Simulation summary

Within PET-OMat-S (machine-learned potential), Ge_{Ga} (next to 3 In and 6 La) in Ga2TlLa3In3 (P3, trigonal) (sublattice concentration 1/6) is found to have a substitutional energy of -0.3 eV. As measured, bulk YTaO4 (C2/c) has an optical gap of 5.0 eV (single crystal, absorption edge from Tauc plots of polarized transmittance). Within DFT (PBEsol), the (010) surface of M'-YTaO4 (P2/c) (16.3 Å film) is found to have a calculated minimum direct band gap of 4.217 eV. Within DFT-LDA, NaFeAs (sodium iron arsenide) (P4/nmm, tetragonal) is found to have a DOS within ~0.2 eV of EF of 0.513 states/eV per atom. Within DFT (PBE), a neutral C-on-Si antisite (site 3 of 3) in SnSiC2 (P3m1) (36-atom cell, from the pure elements) (remark: doubtful: it includes the strain energy of another functional's geometry) is found to have a ΔEf of 4.6 eV. Within DFT (PBEsol), ordered K0.5Na0.5Ta0.5Nb0.5O3 (F-43m, cubic) (remark: doubtful: the cell and its end members may not have kept one structure) is found to have an enthalpy of mixing ΔH_mix from the Fm-3m end members K2TaNbO6 and Na2TaNbO6 of 1.774 meV per atom. AlF3 (aluminum fluoride) (R-3m, rhombohedral) was studied in DFT (PBEsol) (remark: doubtful), where its elastic constant C11 equals 232.9 GPa, its elastic constant C12 equals 69.04 GPa and its elastic constant C44 equals 109.4 GPa. The (010) surface of TaNb (Cmmm) (13.9 Å film) was studied in DFT (PBEsol), where its γ_surf equals 2.5 J m-2. In2CTe (Cm, monoclinic) was studied in MACE-MPA-0 (machine-learned potential), where its cell volume per atom equals 25 Å³/atom. NiCo2Ti3GeSi2 (Pm, monoclinic) was studied in DFT (PBEsol), where its formation energy from the elements equals -0.8 eV atom⁻¹. Within MACE-MPA-0 (machine-learned potential), In substituting for Sn (site 2 of 2) in PbSn2C3 (P3m1) (1 in 8) is found to have a substitutional energy of 1.0 eV. Within DFT (PBE), a (110)-oriented slab of CoVSi (slab thickness of about 12 Å, indexed in the ordered cell, Si atoms nearest the surface replaced with Ga) is found to have an average distance from each atom to its closest neighbor of 2.315 Å, a separation of the outermost nuclei along the surface normal of 9.891 Å and a distance from a substituent to the closest unsubstituted atom of the slab of 2.404 Å. A (11-20)-oriented surface of δ′-niobium nitride (9.0-Å-thick slab) was studied in DFT (PBEsol), where its DOS within ~0.2 eV of EF equals 0.423 states/eV per atom.